| crystal | space group | case | theory | remark | result | experiment |
|---|---|---|---|---|---|---|
| AsHSr2 | P4/mmm | -3% isotropic strain within the (001) plane | PET-OMAD-S (machine-learned potential) | - | volume 24.2 A^3/atom | - |
| Ba2TiRuO6 | P4/mmm | on the lattice of Sr2TiRuO6 | GGA-PBEsol | - | N(E) within ~0.2 eV of EF 0.358 states/eV per atom | - |
| MgS4Zn3 | Pm | uniaxial [010] strain of +1.2% | RPBE | - | volume 22.2 A^3/atom | - |
| SiC | P-6m2 | - | GGA-PBE | - | volume 9.1 A^3/atom | SiC (R3m): volume = 10.33 Å³/atom (diffraction) |
| GaIn3Se2Te2 | P3m1 | uniaxial [1-100] strain of -4.5%, laterally clamped | r²SCAN+rVV10 | without LO-TO splitting | top zone-centre optical mode 260 cm⁻¹ | - |
| Ca2ZrTiO6 | P4mm | - | rigid-ion Morse (force field) | doubtful: it relaxed to a cell whose proportions differ from the given one's by over 8% | volume 12.8 A^3/atom | - |
| TaNbW2C4 | P2/m | -1% biaxial strain in the (100) plane | r²SCAN | - | volume 10.7 A^3/atom | - |
| WCrTe4 | P-6m2 | - | r²SCAN | - | N(E) within ~0.2 eV of EF 0.377 states/eV per atom; spin polarization around the Fermi energy 60.94 %; largest local magnetic moment (spin contribution) 2.634 μB | - |
| Al3AsSb2 | I-4m2 | - | optB88-vdW | - | C13 40.37 GPa; C33 82.42 GPa; C44 40.51 GPa | - |
| In3AlN4 | Cm | - | MACE-MPA-0 (machine-learned potential) | - | volume 14.6 A^3/atom | - |
| CuPt | Cmmm | - | DFT-LDA | - | N(E) within ~0.2 eV of EF 0.427 states/eV per atom; average electron speed at the Fermi level 7.563 10⁵ m/s | - |
| PbCdSe2 | R3m | - | DFT-LDA | - | volume 32.5 A^3/atom | - |
| Ge2S5SbSc | P3m1 | - | rev-vdW-DF2 | - | hole eff. mass (directional harmonic avg.) 1.148 m₀ | - |
| tetragonal perovskite strontium hafnate | - | - | r²SCAN | doubtful | hole eff. mass (directional harmonic avg.) 2.471 m₀ | - |
| S7TeTi4 | Pm | +1% isotropic strain within the (001) plane | DFT-LDA | - | computed band-gap energy 0.00 eV | - |
| CdIn4O8Zn | F-43m | - | SevenNet-l3i5 (machine-learned potential) | - | volume 13.9 A^3/atom | - |